PET-MAD-S 1.6 (machine-learned potential) predicts that FrRb2TaO4 (I-42m) has a volume per atom of 24 Å3/atom.
GFN1-xTB (tight binding) predicts that SiC (Imm2, no. 44) (at 4 GPa) has a volume per atom of 12 Å3/atom. Experimentally, SiC (R3m) at ambient pressure has a volume of 10.35 Å³/atom (diffraction).
HSE06 hybrid DFT predicts that Sc₂AlF₉ (P-3m1, no. 164) (biaxially strained by -2.4% in the (0001) plane) has a volume per atom of 15 Å3/atom.
HSE06 hybrid DFT gives PdAg₇ (Fm-3m, no. 225) a volume per atom of 17 Å3/atom.
rVV10 gives ClF (P2₁/c, no. 14) a volume per atom of 18 Å3/atom.
HSE06 hybrid DFT gives InSnSb (F-43m) a volume per atom of 32 Å3/atom.
HSE06 hybrid DFT gives LaYV2O8 (I-4m2) (at 6 GPa) a volume per atom of 14 Å3/atom.
OFR2 predicts that CrWSb₄ (I422, no. 97) has a volume per atom of 20 Å3/atom.
HSE06+D3(BJ) predicts that CuO (Fm-3m, no. 225) has a volume per atom of 9 Å3/atom. Experiment gives CuO (C2/c) a volume of 9.85 Å³/atom (diffraction).
DFT (PBEsol) predicts that Zn5S4Te (P3m1) (-1% uniaxial strain along [1-100]) has a volume per atom of 21 Å3/atom.
r2SCAN meta-GGA predicts that AgAlGe (F-43m, no. 216) has a volume per atom of 19 Å3/atom.
HISS gives In₄GaN₅ (C2/m, no. 12) a volume per atom of 12 Å3/atom.
HSE06 hybrid DFT gives Ge₂SeTe (R-3m, no. 166) a volume per atom of 24 Å3/atom.
DFT-LDA gives GaAl₂BAs₄ (Pm, no. 6) a volume per atom of 20 Å3/atom.
PET-OMat-S (machine-learned potential) predicts that NaLiZnS₂ (P3m1, no. 156) has a volume per atom of 19 Å3/atom.
r2SCAN meta-GGA predicts that HfZnIn2 (C2/m) has a volume per atom of 20 Å3/atom.